First-principles data

Task: estimate the DFT (PBE) result for BeZnS2 [P3m1].
Answer: enthalpy of formation -0.89 eV/atom

Task: estimate the DFT (PBE) result for TiCoCuAl [P4mm].
Answer: enthalpy of formation -0.35 eV/atom

Q: What does r2SCAN meta-GGA give for TiCu<sub>2</sub>Al [P4mm]?
A: The enthalpy of formation is -0.22 eV/atom.

Task: estimate the DFT (PBE) result for ordered In<sub>0.5</sub>Al<sub>0.5</sub>N [P3m1].
Answer: enthalpy of formation -0.53 eV/atom

Task: estimate the DFT-LDA result for TiWIrAl [F-43m].
Answer: enthalpy of formation -0.35 eV/atom

Task: estimate the DFT (PBEsol) result for LiAlSi [F-43m].
Answer: enthalpy of formation -0.21 eV/atom

Task: estimate the r2SCAN meta-GGA result for γ-TiAl [P4/mmm].
Answer: enthalpy of formation -0.45 eV/atom
In the lab, it shows a formation enthalpy of -72.7 kJ/mol.

Task: estimate the SevenNet-0 (machine-learned potential) result for VZrC<sub>2</sub> [R-3m].
Answer: enthalpy of formation -0.59 eV/atom

Q: What does DFT (PBEsol) give for CdPbO<sub>3</sub> [R-3c]?
A: The enthalpy of formation is -0.83 eV/atom.

Task: estimate the DFT-LDA result for HgAl2S4 [I-4].
Answer: enthalpy of formation -0.95 eV/atom

Q: What does PET-OMAD-S (machine-learned potential) give for PbSnSeTe [R3m]?
A: The enthalpy of formation is -0.40 eV/atom.

Task: estimate the PET-OMAD-S (machine-learned potential) result for Nb<sub>3</sub>W<sub>3</sub>Al<sub>2</sub> [R32].
Answer: enthalpy of formation -0.10 eV/atom

Q: What does r2SCAN meta-GGA give for ordered Ge<sub>0.75</sub>Si<sub>0.25</sub> [P-4m2]?
A: The enthalpy of formation is 0.01 eV/atom.

Task: estimate the DFT (PBE) result for Sr<sub>2</sub>MoWO<sub>8</sub> [I-4].
Answer: enthalpy of formation -2.62 eV/atom

Task: estimate the r2SCAN meta-GGA result for fluorite-type AuGa<sub>2</sub>.
Answer: enthalpy of formation -0.23 eV/atom

Task: estimate the r2SCAN meta-GGA result for Mo<sub>2</sub>CSi [P-6m2].
Answer: enthalpy of formation -0.10 eV/atom

Q: What does DFT (PBEsol) give for fluorite-type PtSn<sub>2</sub> [Fm-3m]?
A: The enthalpy of formation is -0.49 eV/atom.

Q: What does r2SCAN meta-GGA give for Rb<sub>2</sub>PbCl<sub>6</sub> [Fm-3m]?
A: The enthalpy of formation is -1.55 eV/atom.
In experiments on it, the formation enthalpy is -1293 kJ/mol (single crystal, 298 K).

Task: estimate the PET-MAD-S 1.6 (machine-learned potential) result for PtAg<sub>3</sub> [Pmmm].
Answer: enthalpy of formation 0.00 eV/atom

Task: estimate the DFT (PBEsol) result for TiNbSiGe [Cmm2].
Answer: enthalpy of formation -0.46 eV/atom

Task: estimate the DFT (PBEsol) result for NbRuPtCu [P4mm].
Answer: enthalpy of formation -0.29 eV/atom

Q: What does DFT (PBEsol) give for BP [P6<sub>3</sub>/mmc]?
A: The enthalpy of formation is 0.67 eV/atom.
In the lab, BP (phase not stated) shows a formation enthalpy of -27.6 kcal/mol (298 K, crystalline, fluorine bomb calorimetry).

Q: What does DFT (PBEsol) give for MAX-phase Ti<sub>2</sub>CGe?
A: The enthalpy of formation is -0.91 eV/atom.

Q: What does PW91 give for NiAs-type SnCu?
A: The enthalpy of formation is -0.03 eV/atom.

Q: What does DFT (PBEsol) give for SnO2 [I-42d]?
A: The enthalpy of formation is -1.33 eV/atom.
Experimentally, SnO2 (P42/mnm) has a formation enthalpy of -580.8 kJ/mol, or -2.0066 eV/atom (298 K, combustion calorimetry).

Q: What does r2SCAN meta-GGA give for Ag2Au [R-3m]?
A: The enthalpy of formation is -0.04 eV/atom.

Q: What does r2SCAN meta-GGA give for Ta<sub>2</sub>NbN<sub>3</sub> [R32]?
A: The enthalpy of formation is -1.36 eV/atom.

Task: estimate the DFT (PBEsol) result for NiAs-type MgSe [P63/mmc].
Answer: enthalpy of formation -1.26 eV/atom
Measurements on MgSe (NaCl type (B1), Fm-3m) find a formation enthalpy of -272 kJ/mol (298 K).

Task: estimate the PET-OMAD-S (machine-learned potential) result for MgZn3Te4 [P-43m].
Answer: enthalpy of formation -0.50 eV/atom

Task: estimate the DFT (PBEsol) result for ordered W<sub>0.25</sub>Mo<sub>0.75</sub>N [P-6m2].
Answer: enthalpy of formation -0.57 eV/atom

Task: estimate the rSCAN result for Na<sub>2</sub>LiRh<sub>3</sub>O<sub>6</sub> [C2/m] (remark: doubtful: it includes the strain energy of another functional's geometry).
Answer: enthalpy of formation -1.40 eV/atom

Task: estimate the PET-OMat-S (machine-learned potential) result for PtNiSi<sub>4</sub> [R-3m].
Answer: enthalpy of formation -0.36 eV/atom